Task: estimate the PET-OMat-S (machine-learned potential) result for the lanthanum neodymium tin oxide LaNd₂SnO (space group P4/mmm) (-2% biaxial strain parallel to (001)).
Answer: volume 24.5 Å³/atom

Task: estimate the PBEsol result for the chromium nickel fluoride CrNiF₆ (space group R3̄) (-1% biaxial strain parallel to (0001)).
Answer: volume 11.2 Å³/atom

Q: What does rev-vdW-DF2 give for Hf₃SSeTe₄ (space group P3m1) (+0.8% biaxial strain parallel to (0001))?
A: The volume is 28.0 Å³/atom.

Q: What does PBEsol give for Al₆N₂P₃As (space group P3m1)?
A: The volume is 17.2 Å³/atom.

Task: estimate the WC result for the platinum bismuth sulfide PtBiS (space group P2₁3).
Answer: volume 20.9 Å³/atom

Task: estimate the r2SCAN result for the Ta-Ti-Al compound TaTiAl₁₀ (space group R3̄) (-0.5% biaxial strain parallel to (112̄0)).
Answer: volume 15.8 Å³/atom

Task: estimate the PET-OMAD-S (machine-learned potential) result for Cd3Mg2Te5 (space group R3m).
Answer: volume 33.9 Å³/atom

Q: What does HSE06 give for the Ti-W-Mo-Co compound TiWMoCo (space group Imm2) (remark: doubtful: the cells may be in different spin or electronic states, so their differences needn't come from the stated change)?
A: The volume is 14.9 Å³/atom.

Task: estimate the PBEsol result for the Al-Mo compound AlMo (space group R3̄m).
Answer: volume 15.3 Å³/atom

Task: estimate the r2SCAN result for the Ti-W-Co compound Ti₅WCo₄ (space group P4/mmm).
Answer: volume 13.5 Å³/atom

Q: What does r2SCAN give for the La-Ir-Rh-Au compound La₄IrRh₃Au₂ (space group Cm) (uniaxial [100] strain of +2.25%)?
A: The volume is 23.4 Å³/atom.

Q: What does PBEsol give for the Pt-Ni compound Pt₇Ni (space group Fm3̄m) (uniaxial [111] strain of -1%)?
A: The volume is 14.5 Å³/atom.

Q: What does PBEsol give for LaAu4Sn (space group F-43m)?
A: The volume is 20.8 Å³/atom.

Task: estimate the r²SCAN+D3(BJ) result for indium monosulfide (space group P6₃/mmc) (under 8 GPa).
Answer: volume 22.7 Å³/atom
Experimentally, InS (Pnnm) at ambient pressure has a volume of 23.29 Å³/atom (diffraction).

Task: estimate the PBEsol result for Cr2GaC MAX phase (space group P63/mmc) (+2% uniaxial strain along [0001]).
Answer: volume 10.8 Å³/atom

Task: estimate the rVV10 result for ZrMo₂Se₄Te₂ (space group Cm) (+1.5% biaxial strain parallel to (010)).
Answer: volume 25.0 Å³/atom